First-principles data

HSE06+D3(BJ) run on trigonal ordered SnS1.2Te0.8 in P3m1, #156, ε_biax = +1.6% in the (0001) plane finished: calculated E_g = 0.0 eV
r2SCAN meta-GGA run on orthorhombic K3AuSn4 in Pmmn, #59, at p = 2 GPa finished: calculated E_g = 0.5 eV
GW (G₀W₀@PBEsol) run on monoclinic ordered TlBr0.8I0.2 in C2/m, #12, ε_biax = +1.5% in the (001) plane finished: calculated E_g = 3.0 eV
HSE06+D3 run on triclinic C8H14O6Se2 in P-1, #2, lattice parameters set to C8H14O6S2 values finished: calculated E_g = 5.9 eV
rev-vdW-DF2 run on monoclinic BaFe2Sb4O14 in C2/c, #15 (remark: doubtful: the gap is so narrow that the bands may be crossed or inverted) finished: calculated E_g = 0.1 eV
r2SCAN meta-GGA run on rhombohedral Ir3CuAl3 in R3m, #160, (10-10) in-plane biaxial strain of -3.6%, no out-of-plane cell relaxation finished: calculated E_g = 0.0 eV
HSE06 hybrid DFT run on trigonal BaSr2Ti3O9 in P-3m1, #164, +1.6% strain applied along the [11-20] axis finished: calculated E_g = 3.2 eV
HSE06 hybrid DFT run on tetragonal barium chromate(VI) (BaCrO4) in I41/a, #88, -1% strain applied along the [100] axis finished: calculated E_g = 3.9 eV; vs observed: unstrained BaCrO4 (Pnma): band gap = 2.63 eV
HSEsol run on SnSi5N8 in F-43m finished: calculated E_g = 4.6 eV
r2SCAN meta-GGA run on orthorhombic Ca4TeSF4 in Cmmm, #65 finished: calculated E_g = 2.9 eV
RS-DDH run on rhombohedral cesium hexafluorobromate(V) (CsBrF6) in R-3m, #166 finished: calculated E_g = 7.1 eV
HSE06 hybrid DFT run on orthorhombic AgFeSnSe4 in Imma, #74, (001) in-plane biaxial strain of +2%, no out-of-plane cell relaxation (remark: doubtful) finished: calculated E_g = 0.3 eV
HSE06+D3 run on triclinic C34H44 in P-1, #2, at p = 4.5 GPa finished: calculated E_g = 1.8 eV
r2SCAN meta-GGA run on monoclinic In3GaAl2Sb6 in Cm, #8, Cm site ordering, fraction of unlike pairs = 50% finished: calculated E_g = 0.4 eV
HSE06 hybrid DFT run on monoclinic Sn5CdTe6 in C2/m, #12, +3% axial strain along [010] at fixed cross-section finished: calculated E_g = 0.0 eV
GGA-PBEsol run on trigonal Cd5SnS5Se in P3m1, #156 finished: calculated E_g = 0.0 eV
r²SCANh run on pyrite-type GeN2, -3% axial strain along [111] at fixed cross-section finished: calculated E_g = 4.1 eV
r²SCAN0 run on trigonal InCuTiCl6 in P312, #149, ε_biax = +0.75% in the (0001) plane finished: calculated E_g = 2.3 eV
B3LYP run on triclinic MgLi2SiS4 in P1, #1 finished: calculated E_g = 3.9 eV
r2SCAN meta-GGA run on tetragonal gallium mononitride (GaN) in P42/mnm, #136 finished: calculated E_g = 2.3 eV; vs observed: GaN (hexagonal): band gap = 3.4 eV (298 K, direct, approximate)
GGA-PBEsol run on monoclinic SnBi4S7 in Cm, #8, -4.5% axial strain along [100] at fixed cross-section finished: calculated E_g = 0.2 eV
N12-SX run on monoclinic SbSc3Se6 in P21/m, #11 finished: calculated E_g = 1.6 eV
PBEsol+DMFT run on orthorhombic Mg2VO3 in Immm, #71, +2% axial strain along [010] at fixed cross-section finished: calculated E_g = 3.1 eV
DFT-LDA run on AgLiZnGeTe4 in I-4 (remark: doubtful: the gap is so narrow that the bands may be crossed or inverted) finished: calculated E_g = 0.0 eV
HSE06 hybrid DFT run on Cd2Sn2S3Se in R-3m finished: calculated E_g = 0.5 eV
HSE06 hybrid DFT run on monoclinic CuCdAlTe3 in Cm, #8 finished: calculated E_g = 1.5 eV
PBEsol+DMFT run on orthorhombic MnFeCo2Ni4 in Pmm2, #25 finished: calculated E_g = 0.0 eV
WC run on monoclinic Sr2CaB2Se6 in C2/m, #12, lattice parameters set to Ba2CaB2Se6 values finished: calculated E_g = 1.4 eV
HSE06 hybrid DFT run on cubic magnesium methanide (Mg2C) in Fm-3m, #225, (001) in-plane biaxial strain of -2.25%, no out-of-plane cell relaxation finished: calculated E_g = 1.4 eV
GGA-PBEsol run on orthorhombic dichromium boride, ε_biax = +2.4% in the (001) plane finished: calculated E_g = 0.0 eV; vs observed: unstrained Cr2B (Fddd): band gap = 0 eV (a metal, no gap)
r²SCAN+rVV10 run on rhombohedral ordered GeSe0.75Te0.25 in R3m, #160 finished: calculated E_g = 0.4 eV
rev-vdW-DF2 run on monoclinic Li4Pb2S5O in Cm, #8, lattice parameters set to Li4Ge2S5O values finished: calculated E_g = 0.3 eV